{"formula": "orthorhombic GeS", "case": "isolated sheet, 4 layers thick", "xc": "GLLB-SC", "calculated band gap Eg [eV]": 2.49, "observed": "GeS (Pnma): band gap = 1.6 eV (nanostructure, 60 layers, absorption edge)"}
{"formula": "Ba3P4", "sg": "Cc", "case": "neutral Ba interstitial, 28-atom cell", "xc": "r2SCANh", "calculated largest gap near EF [eV]": 0.951, "calculated HOMO-LUMO gap [eV]": 0.951}
{"formula": "Ti3Ta2NbC6", "sg": "C2/m, monoclinic", "xc": "DFT-PBE", "minimum distance between any two atoms [Å]": 2.182}
{"formula": "(100) AuCu surface", "sg": "Pmmn, orthorhombic", "case": "5.6 Å thick film", "xc": "DFT (LDA)", "workfunction [eV]": 5.13}
{"formula": "wurtzite AlN", "xc": "DFT-r2SCAN", "lattice parameter a [Å]": 3.107, "c [Å]": 4.978, "observed": "a = 3.11, c = 4.98 Å (wurtzite, 300 K)"}
{"formula": "delafossite CuAlO2", "sg": "R-3m, rhombohedral", "case": "Ge_Al center, sublattice concentration 1/7", "xc": "WC", "remark": "doubtful: it includes the strain energy of another functional's geometry", "substitution energy E_sub [eV]": 5.82}
{"formula": "α-HgI2", "sg": "P42/nmc, tetragonal", "case": "isolated sheet, 5 layers thick", "xc": "HSE06@PBE", "valence band maximum below the vacuum level [eV]": 6.56}
{"formula": "TaNbN2", "case": "slab model of the (010) surface, thickness ≈ 12 Å, indices referred to the ordered cell, C substituted for the outermost N", "xc": "DFT-PBE", "avg. NN distance rNN [Å]": 2.030, "distance between the outermost atomic planes [Å]": 10.03, "distance from a substituent to the closest unsubstituted atom of the slab [Å]": 2.015}
{"formula": "SbGa2P2As", "sg": "Imm2", "case": "(100) surface, 3.9 Å film", "xc": "DFT-PBE", "electron affinity [eV]": 4.95}
{"formula": "(100) Ga3As2Sb surface", "sg": "Imm2, orthorhombic", "case": "4.1 Å thick film", "xc": "DFT-PBEsol", "valence band maximum below the vacuum level [eV]": 5.11}
{"formula": "(010) FeNiB2 surface", "sg": "Pmc21, orthorhombic", "case": "3.9 Å thick film", "xc": "DFT-PBE", "remark": "doubtful", "workfunction [eV]": 5.21}
{"formula": "MnCoSb4", "sg": "P2/m, monoclinic", "xc": "DFT-PBE", "magnetic moment per atom [μB/atom]": 0.33}